First-principles data

* MgZn2O3 [I4/mmm], ε_biax = +1.6% in the (001) plane: B1WC theoretical bandgap energy 3.00 eV [experiment: MgZn2O3 (alloy, P63mc): band gap 3.99 eV (film, optical transmission)]
* Tl2SrPb2Se4 [C2/m], on the lattice of Cs2SrPb2Se4: DFT-r2SCAN theoretical bandgap energy 1.58 eV